Computed values

Q: What does PBE give for WTiV$_{2}$O$_{8}$ (space group #6)?
A: The lattice parameter a is 4.686 Å, the cell length b is 2.918 Å, the c is 9.389 Å, the D$_{calc}$ is 5.971 g cm⁻³, the nearest-neighbor distance averaged over all atoms is 1.921 Å and the lattice angle β of the conventional cell is 91.02 degrees.

Q: What does PBEsol give for SnGeSi$_{4}$ (space group #2) (-0.5% uniaxial strain along [010])?
A: The lattice parameter a is 6.903 Å, the cell length b is 6.875 Å, the c is 6.927 Å, the D$_{calc}$ is 3.747 g cm⁻³, the nearest-neighbor distance averaged over all atoms is 2.389 Å and the minimum first-shell distance around Ge is 2.385 Å.

Q: What does PBEsol give for Ga$_{5}$AlAs$_{6}$ (space group #8)?
A: The lattice parameter a is 20.89 Å, the cell length b is 4.028 Å, the c is 6.963 Å, the D$_{calc}$ is 4.960 g cm⁻³, the nearest-neighbor distance averaged over all atoms is 2.462 Å and the lattice angle β of the conventional cell is 109.4 degrees.

Task: estimate the PBE result for Co$_{2}$Ru$_{2}$SiGe (space group #187) (at 4 GPa).
Answer: lattice parameter a 3.984 Å, c 5.354 Å, D$_{calc}$ 9.493 g cm⁻³, nearest-neighbor distance averaged over all atoms 2.411 Å and average nearest-neighbor distance at the 14-coordinate Ru site 2.664 Å

Task: estimate the r2SCAN result for Hf$_{2}$Zr$_{3}$Ti$_{3}$Si$_{8}$ (space group #25) (at 12 GPa).
Answer: lattice parameter a 3.726 Å, cell length b 7.577 Å, c 8.612 Å, D$_{calc}$ 6.823 g cm⁻³, nearest-neighbor distance averaged over all atoms 2.632 Å and minimum first-shell distance around Hf 2.673 Å

Q: What does PBE give for MgSnAs$_{2}$ (space group #160) (-3% uniaxial strain along [0001])?
A: The lattice parameter a is 4.368 Å, the c is 20.44 Å, the D$_{calc}$ is 4.319 g cm⁻³, the nearest-neighbor distance averaged over all atoms is 2.596 Å, the minimum first-shell distance around Sn is 2.564 Å and the longest Sn bond length in the first coordination shell is 2.753 Å.

Task: estimate the PBE result for In2PAs (space group P-4m2) (+2% biaxial strain in the (110) plane).
Answer: lattice parameter a 4.294 Å, c 6.192 Å, D$_{calc}$ 4.885 g cm⁻³, nearest-neighbor distance averaged over all atoms 2.632 Å, minimum first-shell distance around P 2.617 Å and longest P bond length in the first coordination shell 2.617 Å

Experimentally, unstrained CaGaGeH (P3m1) has a = 4.151, c = 4.8 Å (diffraction).
Q: What does PBE give for CaGaGeH (space group #156) (-1% biaxial strain in the (0001) plane)?
A: The lattice parameter a is 4.113 Å, the c is 4.821 Å, the D$_{calc}$ is 4.312 g cm⁻³, the minimum first-shell distance around Ca is 2.399 Å, the longest Ca bond length in the first coordination shell is 2.399 Å and the strain along the (0001) plane normal is 0.590 %.

Q: What does PBEsol give for Mg$_{2}$ZnO$_{3}$ (space group #164) (+2% biaxial strain in the (0001) plane)?
A: The lattice parameter a is 3.057 Å, the c is 7.231 Å, the D$_{calc}$ is 4.598 g cm⁻³, the nearest-neighbor distance averaged over all atoms is 2.128 Å, the minimum first-shell distance around Mg is 2.119 Å and the longest Mg bond length in the first coordination shell is 2.137 Å.

Task: estimate the PBEsol result for Ti$_{3}$NbCo$_{12}$ (space group #65) (-0.75% biaxial strain in the (010) plane).
Answer: lattice parameter a 7.020 Å, cell length b 10.06 Å, c 4.964 Å, D$_{calc}$ 8.938 g cm⁻³, nearest-neighbor distance averaged over all atoms 2.471 Å and minimum first-shell distance around Co 2.465 Å

Task: estimate the PBEsol result for GeTeSe$_{4}$ (space group #65) (at 6 GPa) (remark: doubtful: the cells may differ in a second way, such as a distortion that only some of them made, so their differences needn't come from the stated change).
Answer: lattice parameter a 8.162 Å, cell length b 8.292 Å, c 4.250 Å, minimum first-shell distance around Ge 2.493 Å and longest Ge bond length in the first coordination shell 2.559 Å

Task: estimate the PBE result for Ga5AlPAs5 (space group P3m1) (+1.5% uniaxial strain along [1-100]).
Answer: lattice parameter a 4.062 Å, c 19.84 Å, D$_{calc}$ 4.619 g cm⁻³, nearest-neighbor distance averaged over all atoms 2.462 Å, minimum first-shell distance around As 2.473 Å and longest As bond length in the first coordination shell 2.501 Å